Computed values

compound	space group	case	method	remark	result	measured
zircon ThGeO4	-	-	r2SCAN meta-GGA	-	V/N 14.4 Å3/atom	volume 14.24 Å³/atom (diffraction)
CdGaAsS (01-18)	R3m, no. 160	-	r2SCAN meta-GGA	-	γ_surf 0.58 J/m^2	-
ZnGa2	Fddd, no. 70	-	r2SCAN+rVV10	-	V/N 16.6 Å3/atom	-
Ca3ScSi8	P-4m2	-	r2SCAN meta-GGA	-	density ρ 2.73 g/cm3; energy above the lowest-energy combination of other phases 87 meV/atom; E_coh 4.35 eV/atom; N(EF) 0.29 per eV per atom	-
BaCaSn	Pnma, no. 62	-	AMSET without the carriers' screening of phonons (r2SCAN's bands fitted to HSE06's, with spin-orbit coupling)	-	p-type carrier mobility at 900 K computed with AMSET 4 cm²/(V s); AMSET-calculated p-type power factor maximized over carrier concentration at 900 K 5.6 μW/(cm K²); AMSET-predicted Seebeck coefficient α at nh = 10¹⁹ cm⁻³ and T = 900 K 125 μV/K; maximum p-type thermoelectric figure of merit at 900 K (assumed κL) 0.42; μh (AMSET, 900 K, second-best axis) 6 cm²/(V s); Fröhlich scattering rate for holes in the pristine material at 900 K 310.1 per ps	-
BaMo3O10 (1 0 -1)	P21/c, no. 14	-	r2SCAN+U	-	γ_surf 0.35 J/m^2	-
zincospiroffite (Zn2Te3O8)	-	-	HSE06, on the structure from r2SCAN	-	HSE06 electronic dielectric constant 3.85	-
Li2Y4InGe4	C2/m, no. 12	-	r2SCAN meta-GGA	-	magnetization M 0.00 Bohr magnetons per atom	-
Li3ZnAl2 (1 0 3)	I41/amd, no. 141	-	r2SCAN meta-GGA	-	γ_surf 0.89 J/m^2	-
Ba3Y4O9	R3, no. 146	wavelength: 355, thickness: 2000, diameter: 50, bias: 3, gap: HSE06, bands: semilocal	a photodiode's simulation (drift-diffusion, with HSE06's gap and AMSET on r2SCAN's bands)	for evenly absorbed light, since the calculation absorbs none	photodetector bandwidth 0.27 GHz; photocurrent density at saturation 148.1 A/cm²	-
Ca2SiO4	Fd-3m	-	HSE06 hybrid DFT	-	lattice thermal conductivity along the a axis at room temperature from the Boltzmann transport equation with HSE06 8.06 W/m·K; phononic thermal conductivity κph parallel to the crystallographic b axis at room temperature from the BTE at the HSE06 level 8.06 W/m·K; κL along c at room temperature (HSE06, phonon BTE) 8.06 W/m·K; phonon MFP at 50% of cumulative κL at room temperature from the HSE06 Boltzmann transport equation 25.3 nm; orientation-averaged phonon thermal conductivity at room temperature excluding phonon-isotope scattering (BTE with the HSE06 hybrid functional) 8.11 W/m·K; Γ_4ph/Γ_total of heat-carrying modes (300 K, BTE, HSE06) 9.9 %	-
CdBe4Te5	I-4m2, no. 119	-	HSEsol	-	static dielectric constant ε0 8.7	-
La3Ga5SiO14	P3, no. 143	-	r2SCAN meta-GGA	-	bulk modulus B0 95 GPa	-
413 MAX phase AlTi4N3 (10-10)	-	-	r2SCAN meta-GGA	-	γ_surf 1.92 J/m^2	-
Ba2PrInTe5	Cmc21, no. 36	-	HSE06 hybrid DFT	without spin-orbit coupling	assured electron Fermi-surface complexity factor Nv*K* at the HSE06 level 1.2; assured m*_DOS,e (HSE06) 0.28 m₀; min[E_CB2(k) − E_CB1(k)] for k near the CBM (HSE06, up to 5 eV) 0.33 eV	-
Ca4RhAu	C2/c, no. 15	-	r2SCAN meta-GGA	-	density ρ 4.50 g/cm3; energy above the lowest-energy combination of other phases -8 meV/atom; E_coh 3.39 eV/atom; N(EF) 0.52 per eV per atom	-
Sc3ZrO	R3m, no. 160	-	r2SCAN meta-GGA	-	V/N 18.9 Å3/atom	-
CdMoN2	P63/mmc, no. 194	-	r2SCAN meta-GGA	-	density ρ 8.72 g/cm3; energy above the lowest-energy combination of other phases 155 meV/atom; E_coh 4.24 eV/atom; N(EF) 0.09 per eV per atom	-
LaSbO4	P21/c, no. 14	-	r2SCAN meta-GGA	-	magnetization M 0.00 Bohr magnetons per atom	-
K3Cu3P2	R-3m, no. 166	-	r2SCAN meta-GGA	-	lattice contribution to the thermal conductivity along a at room temperature (Boltzmann transport, r2SCAN functional) 1.25 W/m·K; phonon thermal conductivity along b at room temperature from r²SCAN Boltzmann transport calculations 1.25 W/m·K; c-axis lattice thermal conductivity at room temperature from the Boltzmann transport equation with r2SCAN 1.06 W/m·K; κ-weighted median phonon MFP (r2SCAN, BTE, 300 K) 11.3 nm; isotopically pure average lattice thermal conductivity at room temperature (r2SCAN, BTE) 1.19 W/m·K; four-phonon scattering rate of heat-carrying phonons normalized to their total rate at room temperature (Boltzmann equation, r2SCAN functional) 25.9 %	-
Ra4Zr3TiO12	P4/mmm, no. 123	-	HSE06 hybrid DFT	-	calculated energy band gap 3.27 eV	-
Pd4Cu3 (3 1 0)	C2/m, no. 12	-	r2SCAN meta-GGA	-	γ_surf 1.66 J/m^2	-
Zr2Pd2In	P4/mbm, no. 127	gap: HSE06	Meep, on r2SCAN	-	two-pitch best-focus delta of the mask 10.9 nm; photomask dense-line image contrast 92.1 %	-
Ba3P14	P21/c, no. 14	-	r2SCAN meta-GGA	-	magnetization M 0.00 Bohr magnetons per atom	-
NiVTe2	P-3m1, no. 164	-	r2SCAN+rVV10	-	largest site-resolved magnetic moment 2.37 μ_B; μ0M 0.00 T; magnitude of the spin polarization at the Fermi level 0.00 %	-
ZrSn(BO3)2	R-3, no. 148	-	r2SCANh, of the electrons alone, at long wavelengths	-	optical birefringence 0.083; refractive index 2.018	-
Cd2SeS	I-42d	-	r2SCAN+rVV10	-	calculated energy band gap 1.24 eV	-
CaNiBN	P4/nmm	-	phonons alone in r2SCAN, at 300 K	-	r2SCAN electron mean free path at room temperature, including any spin-orbit correction 10.6 nm; phonon-limited electrical resistivity at room temperature 47.44 μΩ·cm	-
raspite (PbWO4)	P21/c, no. 14	-	r2SCAN+rVV10	-	highest AO figure of merit for longitudinal acoustic waves 42.93 10⁻¹⁵ s³/kg; maximum Brillouin figure of merit n⁷p²/(ρv) 787 10⁻⁹ m² s/kg; dn_avg/dP 14.97 10⁻³ per GPa; stress-optical constant C_max 25.51 per TPa	-
KNa2	P63/mmc	-	isotropic Eliashberg theory in r2SCAN	-	isotropic Eliashberg Tc 0.0 K	-
YAlO3 (1 1 2)	Pnma, no. 62	-	r2SCAN meta-GGA	-	ionization potential 6.65 eV	-
LiBa4Pb12	Im-3m	-	r2SCAN meta-GGA	-	V/N 32.8 Å3/atom	-